Simulation summary

tetragonal IrCu (P4/mmm)
functional: GGA-PBE
E$_{form}$: 0.27 eV/atom

tetragonal NbAlC (P4/nmm)
functional: r²SCAN
a-axis lattice constant: 3.170 Å
unit-cell parameter c: 7.801 Å
mass per unit volume: 5.587 g/cc
mean nearest-neighbour (NN) spacing: 2.055 Å

half-Heusler ScNiSb, at 7.5 GPa
functional: GGA-PBEsol
a-axis lattice constant: 5.921 Å
mass per unit volume: 7.211 g/cc
mean nearest-neighbour (NN) spacing: 2.564 Å
shortest Ni–X distance (X in the first shell): 2.564 Å
maximum distance from Ni to its first-shell neighbors: 2.564 Å
ΔV/V: -5.582 %
measured: ScNiSb (MgAgAs type (half-Heusler), F-43m) at ambient pressure: a = 6.065 Å

2H-AgGaO2 (P63/mmc)
functional: HSE03
calculated E$_{g}$ (direct): 3.220 eV
measured: AgGaO2 (Pna21): band gap 2.19 eV (powder)